DFT results

monoclinic Mn3Ca7F20 (space group P2/m) by r²SCAN+U → volume 12.8 Å³/atom
triclinic As2O3 (space group P1) by r²SCAN+D4 → volume 16.7 Å³/atom [observed: As2O3 (P21/c): volume = 16.34 Å³/atom (298 K, diffraction)]
monoclinic Pb2S3O7 (space group Cm) by DFT (PBE) → volume 18.3 Å³/atom
rhombohedral LaOF by r²SCAN+rVV10 → volume 15.8 Å³/atom [observed: volume = 15.96 Å³/atom (diffraction)]
rhombohedral Zr3N4 (space group R-3) by DFT (PBE) → volume 18.2 Å³/atom [observed: Zr3N4 (I-43d): volume = 10.94 Å³/atom (diffraction)]
Ba2Nb5O8 (space group P4/mmm) by r2SCAN meta-GGA → volume 14.1 Å³/atom
rhombohedral Mg3Cd3B4O12 (space group R3) by r²SCANh → volume 11.5 Å³/atom
CaBe(CO3)2 (space group P-4) by HSE06 hybrid DFT → volume 14.1 Å³/atom
rhombohedral Tl2O3 (space group R-3c) by r2SCAN meta-GGA → volume 14.4 Å³/atom [observed: Tl2O3 (Ia-3): volume = 14.61 Å³/atom (diffraction)]
monoclinic W2Mn3Cl12 (space group C2/m) by r²SCAN+U+rVV10 → volume 24.9 Å³/atom
monoclinic Mn3BaO4 (space group C2/m) by r²SCAN+U → volume 15.7 Å³/atom
La2ThSnSe3 (space group Cc) by r²SCAN+rVV10 → volume 27.5 Å³/atom
orthorhombic ScBe2F7 (space group Cmmm) by DFT (PBE) → volume 19.1 Å³/atom
hexagonal BiAgCa (space group P63mc) by r²SCAN+rVV10 → volume 26.1 Å³/atom
orthorhombic Cu4Sc3Si4 (space group Immm) by DFT (PBEsol) → volume 14.6 Å³/atom
cubic Al2Co3Mn3 (space group Pn-3m) by r2SCAN meta-GGA → volume 12.0 Å³/atom